First-principles data

Compound; Space group; System; expt.; Method; Magnetic moment [μB/atom]
C₄H₁₂Br₄FeN; F4̄3m, no. 216; -; -; HSE06+D3; 0.23
Co₃FeSc₂; R3̄m, no. 166; (0001) plane strained biaxially by -1.6%; -; HSE06; 0.85
Cu₂Ni₉Fe; P4/mmm, no. 123; uniaxial strain ε = +1.2% along [001]; -; PBEsol; 0.61
CrPd3As2; Ibam; -; -; HSE06; 0.43
MnCo2Ge; Fm-3m; +1.6% biaxial strain in the (001) plane; unstrained MnCo2Ge (Fm-3m): saturation moment per atom 1.278 μB (saturation magnetisation); BLYP; 1.26
EuMg5; C2/m; -; -; PBEsol; 1.22
TiMn₂NiO₆; R3, no. 146; -; -; PBEsol; 0.40
FeRh₄; R3̄m, no. 166; -; -; BEEF-vdW; 0.55
GaCrF₆; P3, no. 143; -; -; PBEsol; 0.38
Mo₂FeB₂ (molybdenum iron boride); P4/mbm, no. 127; (110) plane strained biaxially by +2.4%; -; r2SCAN+SOC; 0.49
IrLaSbO₆; P3̄1c, no. 163; -; -; MS-B86bl; 0.11
CoNiCu9Al; P3m1; -; -; r2SCAN; 0.15